Zr3Mn4Ge4 (Immm) was studied in DFT-r2SCAN, where its volume equals 16.7 Å³ per atom.
BaPoO3 (P2_1/m) was studied in DFT-r2SCAN, where its volume equals 19.2 Å³ per atom.
Zn4Ir2La3 (C2/m) was studied in DFT-r2SCAN, where its volume equals 22.1 Å³ per atom.
Within DFT-r2SCAN, Mn5Co6Ge (Immm) is found to have a volume of 11.5 Å³ per atom.
Within r²SCAN+rVV10, PaHg4I5 (I4/m) is found to have a volume of 40.0 Å³ per atom.
Within DFT-r2SCAN, Cs2Rb3NpO6 (C2/m) is found to have a volume of 22.2 Å³ per atom.
Within DFT-r2SCAN, TiHfAs2Te2 (Imm2) is found to have a volume of 21.4 Å³ per atom.
Within DFT-r2SCAN, Ti6Ca2O11N2 (Cm) is found to have a volume of 12.3 Å³ per atom.
Within r²SCAN+rVV10, RbLiBa2I6 (R3) is found to have a volume of 47.0 Å³ per atom.
CsBCl3 (Pnnm) was studied in r²SCAN+rVV10, where its volume equals 26.6 Å³ per atom.
Within DFT-r2SCAN, Ca2AgRuO6 (R3) is found to have a volume of 12.5 Å³ per atom.
C3H10N9NaO5 (Pc) was studied in r²SCAN+rVV10, where its volume equals 9.1 Å³ per atom. Experimentally, it has a volume of 9.62 Å³/atom (153 K, diffraction).
Within DFT-r2SCAN, CuK2RbF8 (P2/m) is found to have a volume of 15.8 Å³ per atom.
Within DFT-r2SCAN, HgNa6Cl8 (Fm-3m) is found to have a volume of 23.6 Å³ per atom.
VTiTe4 (C2/m) was studied in r²SCAN+rVV10, where its volume equals 26.6 Å³ per atom.
In12RhY4 (Im-3m) was studied in DFT-r2SCAN, where its volume equals 23.9 Å³ per atom.